## In5AsSb4 (Cm, No. 8)
PET-MAD-S 1.6+D3(BJ) (machine-learned potential) results
ΔHf: -0.2 eV per atom

## Sc2FeRuIn2 (Amm2, No. 38), +1.2% [100] uniaxial strain
HSE06 hybrid DFT results
atomic volume: 18 Å³/atom

## MgSn4SeTe4 (I4mm)
PET-OMat-S (machine-learned potential) results
lowest zone-centre optic mode frequency (negative when imaginary): -59.10 1/cm

## NiAs-type titanium(II) selenide (P6_3/mmc, No. 194)
DFT (PBEsol) results
atomic volume: 16 Å³/atom
experiment: volume 17.06 Å³/atom (diffraction)

## LuAu2In (Fm-3m)
r2SCAN meta-GGA results
lattice constant a: 6.863 angstrom
theoretical density: 14.05 g/cm3
average nearest-neighbor distance ⟨dNN⟩: 2.972 angstrom
experiment: a = 6.822 Å (diffraction)

## CsCl3 (R-3m, No. 166)
DFT (PBEsol) results
direction-averaged hole mass mh (harmonic mean): 3.935 m0
isotropic shear modulus μ (Hill approximation): 5.73 GPa
aggregate Young's modulus Y (VRH): 14.84 GPa
elastic stiffness coefficient c11: 22.12 GPa
elastic stiffness coefficient c12: 9.05 GPa

## 2H-tungsten disulphide, under +1.12% shear between [11-20] and [0001]
MACE-MPA-0+D3(BJ) (machine-learned potential) results
remark: without LO-TO splitting
highest Γ-point phonon frequency: 440 1/cm
experiment: WS2 (P63/mmc): highest zone-centre phonon 438 cm⁻¹ (at 300 K, by infrared reflectance, on a pressed pellet)

## InGa2Al2P3Sb2 (Cm, No. 8)
DFT-LDA results
remark: doubtful: it includes the strain energy of another functional's geometry
ΔHf: -0.3 eV per atom

## SrPb3S4 (Pm-3m, No. 221)
r2SCAN meta-GGA results
bulk modulus K: 57 GPa

## Fe3Ge (Fm-3m, No. 225), +2.4% [111] uniaxial strain
optB88-vdW results
atomic volume: 12 Å³/atom
experiment: unstrained Fe3Ge (P63/mmc): volume 12.21 Å³/atom (diffraction)

## Pd3In (Pm-3m), +1.6% uniaxial strain along [110]
mBEEF results
atomic volume: 16 Å³/atom

## zirconium orthogermanate (ZrGeO4) (I-4m2, No. 119)
DFT (PBEsol) results
remark: doubtful
direction-averaged hole mass mh (harmonic mean): 5.330 m0

## Ba2SiO4 (Fddd)
DD-r2SCANH results
calculated electronic band gap: 7.2 eV

## ZrGeS3Se (Cmc2_1, No. 36)
r2SCAN+rVV10 results
calculated electronic band gap: 0.8 eV

## Sc5Y3N8 (R-3m, No. 166)
DFT (PBEsol) results
isotropic shear modulus μ (Hill approximation): 143.9 GPa
aggregate Young's modulus Y (VRH): 345.9 GPa
elastic stiffness coefficient c11: 380.2 GPa
elastic stiffness coefficient c12: 99.63 GPa
elastic stiffness coefficient c13: 95.40 GPa
elastic stiffness coefficient c33: 395.9 GPa

## TaNbCu3Ru3 (P4mm, No. 99)
PET-OMAD-S (machine-learned potential) results
ΔHf: 0.0 eV per atom

## CoAsO4 (C2/m, No. 12), under biaxial strain of +2.4% in the (100) plane, other dimensions fixed
r2SCAN+rVV10 results
strain energy: 19.43 meV atom⁻¹
average in-plane stress (σxx + σyy)/2 (tensile > 0): 12.08 GPa

## epsilon-titanium(II) oxide, (0001) plane strained biaxially by +1.5%
PBEsol+DMFT results
maximum long-time d-shell magnetic moment in the paramagnetic phase: 0.059 μ_B
instantaneous d-shell moment (maximum over sites): 1.477 μ_B
quasiparticle mass renormalisation: 1.226

## Cs2SI4 (I4/mmm, No. 139)
HISS results
atomic volume: 52 Å³/atom

## TaV2Ru (F-43m, No. 216)
PET-OMat-S (machine-learned potential) results
remark: without LO-TO splitting
highest Γ-point phonon frequency: 268 1/cm

## D019 Fe3Ga (P6_3/mmc, No. 194), (10-10) plane strained biaxially by +1.6%
DFT (PBEsol) results
average DOS within approximately ±0.2 eV of the Fermi level: 0.724 states/eV per atom
spin polarisation in the vicinity of the Fermi level: -5.16 %
max. atomic spin moment ms: 2.249 μ_B
strain energy: 4.989 meV atom⁻¹
average in-plane stress (σxx + σyy)/2 (tensile > 0): 4.496 GPa
experiment: unstrained Fe3Ga (Fm-3m): ordered moment 2.18 μB (for Fe, 298 K, site D)

## La3SnO (Pm-3m, No. 221), (001) plane strained biaxially by -1.6%
DFT-LDA results
lowest zone-centre optic mode frequency (negative when imaginary): 97.21 1/cm

## Mg2HgZn2Te5 (R3m, No. 160), under +2.25% shear between [0001] and [11-20]
PET-OMAD-S (machine-learned potential) results
lowest zone-centre optic mode frequency (negative when imaginary): 14.69 1/cm

## BaIrNiAs2 (I-4m2, No. 119)
DFT (PBEsol) results
average DOS within approximately ±0.2 eV of the Fermi level: 0.902 states/eV per atom

## LuYTa2O8 (P2), on the lattice of LaYTa2O8
r2SCAN meta-GGA results
static dielectric constant κ: 26

## LiYAuTl (F-43m, No. 216)
DFT (PBEsol) results
ΔHf: -0.6 eV per atom

## molybdenum(III) bromide (MoBr3) (R-3c, No. 167)
BLYP results
remark: not the ground state; doubtful: a missing or small moment may come from starting with too little spin, or none
max. atomic spin moment ms: 0.000 μ_B

## CsRbAu2F8 (Imm2, No. 44)
PET-MAD-S 1.6 (machine-learned potential) results
ΔHf: -2.0 eV per atom

## In3Al2SbSe6 (C2/m, No. 12)
DFT (PBEsol) results
isotropic shear modulus μ (Hill approximation): 20.45 GPa
aggregate Young's modulus Y (VRH): 53.84 GPa
Hill-averaged Poisson ratio: 0.317
longitudinal wave velocity of the polycrystalline aggregate: 3.660 km/s
shear sound speed (polycrystalline): 1.897 km/s
Debye temperature ΘD from the average sound velocity: 218.5 K

## SbAlF6 (R-3, No. 148), in the unit cell of IrAlF6
r2SCAN meta-GGA results
lowest zone-centre optic mode frequency (negative when imaginary): 103.2 1/cm

## Ag2InGaO4 (P-3m1, No. 164)
r2SCAN meta-GGA results
atomic volume: 13 Å³/atom

## InVSe2 (P-6m2)
MACE-MPA-0 (machine-learned potential) results
atomic volume: 23 Å³/atom